First-principles data

Calculations on B2 magnesium oxide with DFT-r2SCAN yield a total-energy difference E − E_P63/mmc of 753.4 meV per atom.
With MACE-MPA-0 (machine-learned potential), we obtain for Zr₂CuAs₄ [P4̄m2] a bulk modulus of 120 GPa.
Calculations on Lu₂PtAl₃ [R3̄m] (in the unit cell of La₂PtAl₃) with DFT-r2SCAN yield a phonon-limited basal-plane resistivity at 300 K of 42.20 μΩ cm, a phonon-limited resistivity along the c axis at 300 K of 32.84 μΩ cm, a λ of 0.733 and a mean free path le of conduction electrons at 300 K of 3.630 nm.
With DFT-PBEsol, we obtain for ZrTi4HfN6 [P3m1] a V/N of 10.1 Å³ per atom.
Calculations on Ga₄AlP₃NSb [Cm] with PET-MAD-S 1.6 (machine-learned potential) yield an elastic-constant Debye temperature TD of 401.1 K.
Calculations on Cd₄Al [Immm] with DFT-PBEsol (remark: without LO-TO splitting) yield a highest phonon wavenumber at q = 0 (without LO–TO splitting) of 186 1/cm.
Calculations on Bi₈PdRh₃ [C2/m] with DFT-PBEsol yield an E_f of -0.19 eV per atom.
Calculations on ZrV4W [F-43m] (on the lattice of TiV4W) with DFT (LDA) yield a DOS within ~0.2 eV of EF of 1.357 states/eV per atom.
Calculations on GaSiO₃ [P3̄1m] with r²SCAN+D4 yield an effective mass of electrons of 0.41 m_0.
With DFT-r2SCAN, we obtain for Hg₃ZnTe₄ [Amm2] a V/N of 33.7 Å³ per atom.
Calculations on In₄GaAs₅ [I4̄] with PET-OMat-S (machine-learned potential) (remark: without LO-TO splitting) yield a highest phonon wavenumber at q = 0 (without LO–TO splitting) of 225 1/cm. As measured, In0.8Ga0.2As (alloy, F-43m) has a highest zone-centre phonon of 250 cm⁻¹ (far-infrared reflectivity).
Calculations on CsKS [P4/nmm] with PBE0 yield a theoretical band gap Eg of 4.16 eV.
With PET-MAD-S 1.6 (machine-learned potential), we obtain for SnGe₆S₃Te₄ [Cm] (remark: doubtful: it relaxed to a cell whose proportions differ from the given one's by over 8%; without LO-TO splitting) a highest phonon wavenumber at q = 0 (without LO–TO splitting) of 267 1/cm.
Calculations on TaIr₂Cu [I4/mmm] with PET-OMat-S (machine-learned potential) yield an E_f of -0.45 eV per atom.
Calculations on TiRu₂IrAl₂ [Cmmm] with optPBE-vdW yield a DOS within ~0.2 eV of EF of 0.399 states/eV per atom, a Voigt–Reuss–Hill shear modulus of 110.0 GPa, a Hill Young's modulus EH of 281.3 GPa, a Hill-averaged Poisson ratio of 0.279, a longitudinal sound velocity vl (polycrystalline) of 6.067 km s⁻¹ and a transverse sound velocity vt of the polycrystalline aggregate of 3.357 km s⁻¹.
Calculations on dicobalt silicide [Fm3̄m] ((001) biaxial strain, ε = -2%) with DFT-HSE06 (remark: doubtful; without LO-TO splitting) yield a highest phonon wavenumber at q = 0 (without LO–TO splitting) of 444 1/cm.
With OFR2, we obtain for InGaP₂ [P3m1] (at p = 0.5 GPa) a theoretical band gap Eg of 0.81 eV. Experiment gives Ga0.5In0.5P (alloy, F-43m) at ambient pressure a band gap of 1.92 eV (298 K, totally disordered alloy, near 1:1 Ga:In).
Calculations on SrGa3Si [I4mm] (on the lattice of SrAl3Si) with LAK (remark: doubtful) yield a DOS within ~0.2 eV of EF of 0.244 states/eV per atom.
With DFT-PBEsol, we obtain for Y₄GePTe₂ [P2/m] an E_f of -1.45 eV per atom.
With DFT (LDA), we obtain for Al2B2SbAs3 [Cm] a DOS within ~0.2 eV of EF of 0.083 states/eV per atom.
Calculations on K₂PtS₂ [Immm] with DFT-PBEsol yield an ω_max(Γ) of the simulation cell of 351.2 1/cm.
With DFT-r2SCAN, we obtain for B1 calcium selenide a V/N of 26.2 Å³ per atom.
Calculations on Ta6BSi2 [P-62m] with DFT-PBEsol (remark: without LO-TO splitting) yield a highest phonon wavenumber at q = 0 (without LO–TO splitting) of 608 1/cm.
With PET-OMat-S (machine-learned potential), we obtain for ZrTiZnIn [P4mm] (remark: without LO-TO splitting) a highest phonon wavenumber at q = 0 (without LO–TO splitting) of 214 1/cm.